CaGaP (space group Pnma, No. 62) / hybrid DFT (HSE06) / cell volume per atom 21.9 Å³/atom
Ba3CoNb2O9 (space group P-3m1) / DFT (r2SCAN) / formation energy from the elements -2.97 eV per atom
UMn (space group Fd-3m, No. 227) / r²SCAN, at 300 K with vibrations / r2SCAN volume at room temperature including vibrational effects 16.97 Å³/atom
InAsSe (space group P-1, No. 2) / r²SCAN+rVV10 / bulk elastic modulus 32 GPa
Hg2WO4 (space group C2/c, No. 15) / r²SCAN+U / G 20 GPa / elastic modulus (E) 53 GPa
PbCr2SeO8 (space group Cmmm, No. 65) / r²SCAN+U / formation energy from the elements -1.41 eV per atom
AgCdSb(210) (space group F-43m, No. 216) / r²SCAN+rVV10 / work function Φ 4.51 eV
Ag2CdGeTe4 (space group I-42m) / DFT (r2SCAN) / G 14 GPa / elastic modulus (E) 38 GPa
AsSe2 (space group C2, No. 5), gap: own, wavelength: 589, thickness: 500 / r²SCAN with independent particles and r²SCANh's gap, at 589 nm / refractive index at 589 nm (for photon energies below the direct gap) 3.196 / birefringence at 589 nm (if below the direct band gap) 0.719
MnFeCo2 (space group P4/mmm, No. 123) / r²SCAN+DMFT at 600 K with a fixed double counting, paramagnetic, with an assumed rate for phonons / DMFT resistivity at 600 K 97 μΩ·cm / DMFT thermopower in the paramagnetic state at 600 K 10 μV/K
K2Sb4O11 (space group C2/m, No. 12) / hybrid DFT (HSE06) / net magnetic moment μ 0.00 Bohr magnetons per atom
Y4In2N (space group I4/mmm, No. 139) / DFT (r2SCAN) / G 33 GPa / elastic modulus (E) 86 GPa
Mn3Co20B6 (space group Fm-3m, No. 225) / DFT (r2SCAN) / net magnetic moment μ 1.31 Bohr magnetons per atom; vs lab value: Mn3Co20B6 (alloy, Fm-3m): saturation moment per atom = 0.6931 μB (6 K, SQUID magnetometry)
γ-LiAlO2 / DFT (r2SCAN) / theoretical density 2.63 g/cc / ΔE vs. competing phases 11 meV per atom / atomisation energy per atom 5.67 eV per atom; vs lab value: density = 2.55 g/cm³ (γ)
Ba3CdTa2O9 (space group P-3m1, No. 164) / DFT (r2SCAN) / calculated smallest direct gap 4.22 eV
Cu2CdSiTe2S2 (space group C2, No. 5) / a thermal average over PBEsol's bands (fitted to HSE06's, with spin-orbit coupling) / electron conductivity effective mass (HSE06) 0.185 m0
RbMo3Br7 (space group Cc, No. 9) / r²SCAN+U+rVV10 / net magnetic moment μ 0.00 Bohr magnetons per atom
LaCr3(BO3)4 (space group R32, No. 155) / r²SCAN+U / theoretical density 4.40 g/cc / ΔE vs. competing phases 8 meV per atom
WMoB2 (space group Amm2, No. 38) / Eliashberg theory (on r²SCAN's linear response, with PBEsol's spin-orbit correction) / linear specific heat coefficient γel (r2SCAN, incl. any SOC correction) 6.18 mJ/(mol K²) / r2SCAN superconducting critical temperature from the anisotropic Eliashberg equations with any spin–orbit coupling (SOC) correction applied 5.5 K / total EPC strength 0.62 / Tc (iso. Eliashberg, r2SCAN, incl. any SOC correction) 5.1 K / relative spread of the superconducting gap over the Fermi surface (r2SCAN, with any SOC correction) 51 % / London magnetic penetration depth of the defect-free crystal (r2SCAN plus any SOC correction) 36 nm
GdAlO3 perovskite / hybrid HSE06, Reuss's bound at 300 K / B_Reuss at room temperature from HSE06 192.9 GPa; vs lab value: bulk modulus = 203 GPa (perovskite, adiabatic aggregate value)
Ni7Be (space group Fm-3m) / DFT (r2SCAN) / G 101 GPa / elastic modulus (E) 261 GPa
Rh2NbGa (space group I4/mmm, No. 139) / DFT (r2SCAN) / cell volume per atom 14.7 Å³/atom
CaAuIn2 (space group Cmcm, No. 63) / the Boltzmann equation for a metal (on r²SCAN's electron-phonon coupling, with PBEsol's spin-orbit correction) / electron mean free path λ at room temperature (r2SCAN, with any SOC correction) 13.3 nm / resistivity due to phonon scattering at room temperature, calculated with the r2SCAN functional and any correction for spin-orbit interaction 17.38 μΩ·cm / electrical resistivity of a square nanowire 8 nm wide at room temperature (r2SCAN, with any SOC correction) 35.4 μΩ·cm / Drude relaxation time at room temperature 15.0 fs / resistivity anisotropy ρ_max/ρ_min (r2SCAN, with any spin-orbit correction) 1.45 / ρph(300 K) along the best-conducting direction (r2SCAN, SOC-corrected where applicable) 14.46 μΩ·cm
Sc6Se2S (space group P21/c, No. 14) / DFT (r2SCAN) / formation energy from the elements -1.24 eV per atom
stannite Cu2MgSnS4, temperature: 300, grain: 20 / Boltzmann equation in PET-MAD, on a structure that the potential relaxed and DFT didn't / mean lattice thermal conductivity κL at room temperature (BTE, machine learning potential) 4.59 W/(m K) / highest principal lattice thermal conductivity at room temperature from the Peierls–Boltzmann equation with a machine-learned force field 4.72 W/(m K) / lattice contribution to the thermal conductivity at room temperature, minimized over direction (Boltzmann equation, ML interatomic potential) 4.52 W/(m K) / ratio of κL along the most conductive direction to that along the least conductive at room temperature (Boltzmann transport, ML interatomic potential) 1.04 / MLIP-BTE average κ_lat at room temperature with no isotope scattering 4.62 W/(m K) / average phonon broadening relative to mode frequency at room temperature from the BTE with a machine-learning force field 3.75 %
Pd5P2 (space group C2/c, No. 15) / anisotropic Eliashberg theory in r²SCAN / anisotropic Eliashberg Tc (r2SCAN) 0.7 K; vs lab value: Pd5P2 (phase not stated): superconducting temperature = 0.7 K
MgZn3Se4 (space group I-42m, No. 121) / DFT (r2SCAN) / theoretical density 4.72 g/cc / ΔE vs. competing phases 11 meV per atom / atomisation energy per atom 3.02 eV per atom
Y3Pd4 (space group R-3, No. 148) / DFT (r2SCAN) / bulk elastic modulus 99 GPa
Mg2Cd3Se5 (space group Cmc21, No. 36) / DFT (r2SCAN) / theoretical density 4.66 g/cc / ΔE vs. competing phases 2 meV per atom / atomisation energy per atom 2.97 eV per atom
AuAsS (space group P21/m) / rev-vdW-DF2 / net magnetic moment μ 0.00 Bohr magnetons per atom
SbF3 (space group Ama2, No. 40) / HSE06 with spin-orbit coupling where it matters, over all directions / electron band mass 1.56 m0
Ag3CuIn4Te8 (space group P-4, No. 81) / perturbation theory (r²SCAN) / ε∞ used in AMSET 10.4